Computed values

Within r2SCAN+rVV10, ThSc3P4 in Cmmm is found to have an average volume per atom of 20 Å³/atom.
Within DFT-PBEsol, a (10-11)-oriented surface of Zr3O2 in R-3c is found to have a γ_surf of 1.9 J m⁻².
Within r2SCAN+U, double perovskite Sr2CrSbO6 in I4/m is found to have an average volume per atom of 12 Å³/atom.
CaCTeO5 in Pbca was studied in r2SCAN+rVV10, where its magnetic moment per atom equals 0.0 μB per atom.
Within the study of adsorption in HSE06 (starting from r2SCAN's structures), the (010) surface of La3Ni in Pnma is found to have an E_ads of COOH (HSE06) of -2.71 eV, an adsorption energy of COOH relative to that of HCOO at the HSE06 level of 1.946 eV and an E_ads of HCOO (HSE06) of -4.65 eV.
BiSbTeSe2 in R3m was studied in DFT-HSE06, where its theoretical electronic band gap equals 0.6 eV. Experimentally, BiSbTeSe2 (tetradymite solid solution, R-3m) has a band gap of 0.3 eV (77 K, scanning tunneling spectroscopy).
Within DFT-r2SCAN, a neutral vacancy on the Mg sublattice in MgTaN2 in I41/amd is found to have a net magnetic moment of the vacancy supercell relative to the pristine supercell of 0.00 μB.
The (001) surface of Zr2Ag in I4/mmm was studied in DFT-r2SCAN, where its WF equals 4.1 eV.
La2Rh5B4 in Fmmm was studied in DFT-r2SCAN, where its average volume per atom equals 14 Å³/atom. Experimentally, it has a volume of 14.17 Å³/atom (diffraction).
Ba2Lu2O5 in Pbam was studied in DFT-r2SCAN, where its average volume per atom equals 17 Å³/atom.
A (100)-oriented surface of zinc aluminum telluride in I-4 was studied in r2SCAN+rVV10 (remark: about 0.4 eV less on a face of like energy), where its semilocal electron affinity χ = E_vac − E_C equals 4.06 eV and its semilocal ionisation potential IP = E_vac − E_V equals 6.11 eV.
Within r2SCAN+rVV10, a (121)-oriented surface of Ti2Ga2Al in P4/m is found to have a γ_surf of 1.8 J m⁻².
Be35RhO36 in P3m1 was studied in DFT-r2SCAN, where its largest local moment equals 1.67 μB, its magnetization equals 0.00 T and its ferromagnetic stabilization energy relative to the lowest competing magnetic order equals -2 meV per magnetic atom.
Within DFT-HSE06, Ag2CdS2 in P21/c is found to have a theoretical direct band gap of 1.00 eV.
The (10-14) surface of NaVO2 in R-3m was studied in DFT-r2SCAN (remark: on (10−14), next to V), where its r2SCAN activation energy for dissociation of adsorbed H2 equals 1.67 eV, its r2SCAN H2(g) dissociative chemisorption barrier equals 1.589 eV, its dissociative chemisorption energy of H2 with fragments on neighbouring sites at the r²SCAN level equals 0.73 eV and its transition-state energy E_TS for dissociative adsorption of H2 (r²SCAN) equals 1.59 eV.
Sc2PtSi3 in P21/m was studied in DFT-r2SCAN, where its magnetic moment per atom equals 0.0 μB per atom.
Within the study of adsorption in BEEF-vdW (on RPBE's structures), a (11-1)-oriented surface of Ti4CO5 in C2 (slab: large) is found to have a standard deviation of the hydrogen adsorption energy over the BEEF-vdW ensemble of 0.09 eV.
Within r2SCAN+rVV10, a (110)-oriented surface of Sr3Sn2Se7 in P21/c is found to have a γ_surf of 0.5 J m⁻².
rhombohedral aluminum carbide (non-spin-polarized) was studied in DFT-r2SCAN, where its density ρ equals 2.98 g/cc and its cohesive energy (E_coh) equals 5.54 eV per atom. Measurements on Al4C3 (hexagonal, R-3m) find a density of 2.99 g/cm³.
Sr3Ge2O7 in I4/mmm was studied in DFT-HSE06, where its theoretical direct band gap equals 4.04 eV.
Within r2SCAN, harmonic, DyPtGa2 in Cmcm is found to have a min. optical phonon freq. at Γ (DFT-r2SCAN, neg. if imag.) of 75 1/cm, a r2SCAN wavenumber of the highest optical mode at Γ excluding the non-analytical term of 225 1/cm, a min. cell-doubling phonon freq. (r2SCAN, imaginary as negative) of 50 1/cm, a r2SCAN most negative phonon frequency (0 if no imaginary modes) of 0 1/cm, a maximum phonon frequency (r2SCAN) of 234 1/cm and a ⟨ω_ph⟩ (r2SCAN) of 131 1/cm.
Within r2SCAN+rVV10, a (10-17)-oriented surface of Mg5SeS4 in R-3m is found to have a γ_surf of 0.7 J m⁻².
Within r2SCAN+rVV10, the (010) surface of Ba4Ti3O10 in Fmm2 is found to have a γ_surf of 0.6 J m⁻².
Ag2Al2Te3S in C2 was studied in HSE06 with spin-orbit coupling where it matters, at 300 K, where its HSE06 density-of-states hole mass m_dh equals 0.56 m_0.
Within DFT-r2SCAN, Ti5MoN6 in C2/m is found to have a K_0 of 307 GPa.
Within DFT-r2SCAN, the (10-12) surface of CaAlGe2 in P-3m1 is found to have a WF of 3.8 eV.
LiNbO3-type PbZnO3 in R3c was studied in r2SCAN+rVV10, where its average volume per atom equals 12 Å³/atom.
Within DFT-r2SCAN, Cu6CoO8 in Fm-3m is found to have a largest local moment of 2.41 μB, a magnetization of 0.06 T, a Fermi-level spin polarization magnitude of 28 % and a ferromagnetic stabilization energy relative to the lowest competing magnetic order of 101 meV per magnetic atom.
A (001)-oriented surface of DyCo2Ge2 in I4/mmm was studied in DFT-r2SCAN, where its WF equals 2.9 eV.
Within DFT-r2SCAN, Zr40Si10N19Cl in Cm (non-spin-polarized) is found to have an average volume per atom of 16 Å³/atom.
Within DFT-r2SCAN, FeCo14Ga in Cmmm is found to have a formation enthalpy of 0.0 eV per atom.
LuAP in P63cm was studied in an optimally tuned hybrid (PBE-based), where its optimally tuned α_SR equals 32.1 % and its spread of the Wannier function used for tuning equals 0.94 Å².